| Formula | Symmetry | Method | Volume [Å³/atom] | lab value |
|---|---|---|---|---|
| beta-Ga2Se3 | - | r2SCAN | 25.1 | volume = 24.56 Å³/atom (diffraction) |
| RbNbCl6 | #148 | PET-OMAD-S (machine-learned potential) | 27.7 | - |